DFT results

compound	symmetry	system	method	remark	result	experiment
InF₃ (indium fluoride)	#221	biaxial ε∥ = -3%, (110) plane	DFT-PBE	-	average electron effective mass 0.41 m₀	-
PbGeO3	Cm	-	DFT (LDA)	doubtful: the gap is so narrow that the bands may be crossed or inverted	calculated direct band gap 0.651 eV	-
HfNi₂	#139	-	DFT (LDA)	-	near-Fermi-level density of states (DOS, window half-width ≈ 0.2 eV) 0.758 states/eV per atom; average electron speed at the Fermi level 3.380 10⁵ m/s	-
ordered In₀.₅Ga₀.₅P₀.₅Sb₀.₅	#119	-	PBEsol+D3	-	atomic volume 26.9 Å3/atom	-
Co₃PtSi₄	#146	-	GFN1-xTB (tight binding)	without LO-TO splitting	top zone-centre optical mode 391 cm⁻¹	-
SrCeCuO4	I4mm	-	DFT-PBE	-	ΔEf -2.28 eV per atom	-
YScTa₂O₈	#3	-	mBJ	-	calculated bandgap 5.33 eV	-
BaCa2Bi2	Cmc21	-	MACE-MPA-0 (machine-learned potential)	-	atomic volume 38.3 Å3/atom	-
ordered Mg₀.₅Cd₀.₅Se₀.₂₅Te₀.₇₅	#8	-0.8% uniaxial strain parallel to [001]	DFT-PBEsol	-	atomic volume 31.8 Å3/atom	-
2H-copper scandium oxide	-	biaxial ε∥ = -1%, (0001) plane	GW (G0W0@PBE)	-	calculated bandgap 3.50 eV	unstrained CuScO2 (phase not stated): optical gap 3.3 eV
AlPO4	I-4	-	DFT (r2SCAN)	-	reciprocal of the direction-averaged inverse hole effective mass 4.385 m₀	-
TiTaMo₂	#225	-	EAM (force field)	-	shear modulus (VRH average) 86.34 GPa; Hill-averaged Young's modulus 227.1 GPa; C11 296.0 GPa; C12 158.7 GPa; C44 100.6 GPa; Poisson's ratio from the Hill-averaged bulk and shear moduli 0.315	-
TiGe	#164	-	DFT-PBEsol	-	ΔEf 0.12 eV per atom	-
ordered Ta₀.₄Nb₀.₆As	#12	-	DFT (r2SCAN)	-	atomic volume 19.0 Å3/atom	-
MnPS₃ (manganese phosphorus trisulfide)	#12	-4.5% uniaxial strain parallel to [100]	DFT (LDA)	-	magnetic moment 0.00 Bohr magnetons per atom	-
ZnO (zinc oxide)	-	-	DFT-PBE	-	cell parameter a 3.287 Å; unit-cell parameter c 5.306 Å; D_calc 5.444 g/cm^3; mean nearest-neighbour (NN) spacing 2.003 Å	a = 3.25, c = 5.21 Å (wurtzite, 300 K), density 5.68 g/cm³ (hexagonal (6mm), single crystal)
CuSbOSe	#160	-	PBE+D4	-	atomic volume 18.9 Å3/atom	-
CuGaOTe	P3m1	-	DFT-PBEsol	-	calculated bandgap 0.00 eV	-
FeIr3	Pm-3m	-	DFT-PBE	not the ground state	maximum site-projected spin moment 2.789 μ_B; Poisson's ratio from the Hill-averaged bulk and shear moduli 0.261; polycrystalline longitudinal elastic wave velocity vl 5.147 km s⁻¹; speed of sound (shear waves, polycrystal) 2.925 km s⁻¹; Debye temperature (elastic) 401.7 K	-
GeBiGa₃Te₇	#156	-	rev-vdW-DF2	doubtful: it includes the strain energy of another functional's geometry	ΔEf -0.15 eV per atom	-
V₂O₂Te	#109	pressurized to 5 GPa	DFT-PBEsol	-	relative volume change -11.12 %	-
ordered PtGe₀.₅Si₀.₅	#31	[001], [100] shear strain component = +3.6%	PET-OMAD-S (machine-learned potential)	-	E(ε) − E(0) 5.399 meV/atom; shear stress 3.120 GPa	-
Ba2HfPbO6	P4/mmm	+3% biaxial strain in the (001) plane	DFT-PBE	-	lowest zone-centre optic mode frequency (negative when imaginary) -70.41 cm⁻¹	-
Pb3Ge2Sn	P3m1	-	PW91	-	near-Fermi-level density of states (DOS, window half-width ≈ 0.2 eV) 0.204 states/eV per atom	-
KScSn2O6	Amm2	-	PW91	doubtful: it includes the strain energy of another functional's geometry	ΔEf -1.87 eV per atom	-
cubic yttria	#206	-	HSE06@PBE	-	calculated bandgap 5.70 eV	band gap 5.6 eV (cubic)
wurtzite CdTe	P63mc	-	DFT-PBE	-	atomic volume 36.3 Å3/atom	CdTe (F-43m): volume 34.01 Å³/atom (diffraction)
In5AlSb6	P3m1	-	SCAN	-	calculated bandgap 0.00 eV	-
Pd (palladium)	-	-	DFT-PBEsol	-	K0 205 GPa	bulk modulus 195 GPa (fcc, 0 K)
IrCo	#166	-	DFT (r2SCAN)	-	near-Fermi-level density of states (DOS, window half-width ≈ 0.4 eV) 1.114 states/eV per atom; maximum site-projected spin moment 2.003 μ_B	-
NaLiSO	#156	-	DFT-PBE	-	cell parameter a 4.047 Å; unit-cell parameter c 9.636 Å; D_calc 1.895 g/cm^3; mean nearest-neighbour (NN) spacing 2.031 Å; shortest center-to-vertex distance in the Na coordination polyhedron 2.364 Å; distance from sodium to the furthest atom in its first coordination sphere 3.026 Å	-
ordered PtS₀.₇₅Se₀.₇₅Te₀.₅	#6	+1.5% uniaxial strain parallel to [100]	PBE+D3(BJ)	-	E(ε) − E(0) 0.570 meV/atom; uniaxial tensile stress (negative in compression) 0.634 GPa	-